C5H11O6P (P-1): calculated and measured properties

### Volume
| source | value | notes |
|---|---|---|
| r2SCAN+rVV10 | 8.66 Å³/atom | calculated |
| measured | 9.09 Å³/atom | 100 K, diffraction |